r²SCAN+rVV10 predicts that bcc Mo (under 5 GPa pressure) has a mean atomic volume of 15.3 Å³ per atom. Measurements on Mo (Im-3m) at ambient pressure find a volume of 15.58 Å³/atom (diffraction).
PET-MAD-S 1.6 (machine-learned potential) gives Al2W2BC (Amm2, no. 38) (remark: without LO-TO splitting) a highest Γ-point phonon frequency of 591 1/cm.
r2SCAN predicts that Al5InN6 (Cm, no. 8) (under biaxial strain of +2.4% in the (100) plane, other dimensions fixed) has a total energy per atom referenced to zero strain of 17.47 meV per atom and a mean biaxial stress (tension positive) of 10.21 GPa.
rev-vdW-DF2 predicts that MoNbSe3Te (P3m1, no. 156) has an electronic density of states near the Fermi level (within about 0.2 eV) of 0.654 states/eV per atom.
PBE predicts that YSiGeNbO8 (I-4m2, no. 119) has an average electron effective mass of 2.34 mₑ.
PBEsol gives CuAl5 (P4/mmm) a mean atomic volume of 15.2 Å³ per atom.
rev-vdW-DF2 gives HgBr (I4/mmm, no. 139) (shear strain of +3.38% between the [110] and [001] directions) a hole effective mass (harmonic mean over directions) of 0.713 mₑ, a total energy per atom referenced to zero strain of 0.893 meV per atom and a shear stress of 0.277 GPa.
PBE gives Ba3HfZr2O9 (Cmmm) a ΔHf of -3.35 eV per atom.
GFN1-xTB (tight binding) predicts that AlInPAs (R3m, no. 160) ((10-10) biaxial strain, ε = -2%) has a total energy per atom referenced to zero strain of 3.050 meV per atom and a mean biaxial stress (tension positive) of -1.054 GPa.
PBE gives WHfS5 (Pmn21, no. 31) (under 2.5 GPa pressure) a mean atomic volume of 25.5 Å³ per atom.
r2SCAN gives SnPbBa2O6 (P4/mmm, no. 123) (remark: doubtful: it includes the strain energy of another functional's geometry) a ΔHf of -2.21 eV per atom.
MACE-MPA-0 (machine-learned potential) predicts that YTlGe2N4 (I-4, no. 82) has a C11 of 198.9 GPa, a C12 of 106.8 GPa, a C13 of 110.4 GPa, a C33 of 121.0 GPa and a C44 of -14.52 GPa.
HSE06@PBE predicts that GaInN2 (R3m, no. 160) (+1% [0001] uniaxial strain, lateral dimensions fixed) has a computed smallest valence-to-conduction band gap at the same k-point of 1.110 eV. In experiments on In0.5Ga0.5N (alloy, wurtzite, P63mc), the band gap is 1.75 eV (film, 295 K, optical absorption).
r2SCAN predicts that Sn2HfBa3O9 (P4/mmm, no. 123) has a mean atomic volume of 14.2 Å³ per atom.
vdW-DF2 predicts that MgCd3O4 (P-43m) (remark: doubtful) has a hole effective mass (harmonic mean over directions) of 2.463 mₑ.
LDA predicts that Ta3Zr2C2N3 (I4mm, no. 107) (remark: doubtful: it includes the strain energy of another functional's geometry) has a ΔHf of -1.27 eV per atom.
PBE gives Cd4SeTe3 (P3m1, no. 156) ((0001) biaxial strain, ε = -2%) a computed energy band gap of 0.25 eV.
PBE gives In2GaAl2P5 (Cm) (-3% biaxial strain in the (001) plane) a longest Al bond length in the first coordination shell of 2.385 angstrom and a relative change in the (001) interplanar spacing of 2.449 %.
LDA gives Pt4Se7Te (Cm) an electronic density of states near the Fermi level (within about 0.4 eV) of 0.294 states/eV per atom.
PBE gives TiZrPb2O6 (Amm2, no. 38) a mean atomic volume of 14.3 Å³ per atom.
PET-OMat-S (machine-learned potential) gives Mo2CoS4 (C2/m) (+2% biaxial strain in the (010) plane, other dimensions held) a total energy per atom referenced to zero strain of 8.129 meV per atom and a mean biaxial stress (tension positive) of 4.025 GPa.
HSE06@PBE gives InGa3Al2N6 (Cm) (-1% uniaxial strain along [010]) a computed smallest valence-to-conduction band gap at the same k-point of 2.965 eV.
GW (G0W0@PBEsol) predicts that TiAsCl (P3m1, no. 156) ((0001) biaxial strain, ε = -1%) has a computed energy band gap of 0.56 eV.
LDA predicts that NiAs-type MoN (P63/mmc) (-3% uniaxial strain along [0001]) has a mean atomic volume of 9.5 Å³ per atom. Experimentally, unstrained MoN (P63mc) has a volume of 10.01 Å³/atom (diffraction).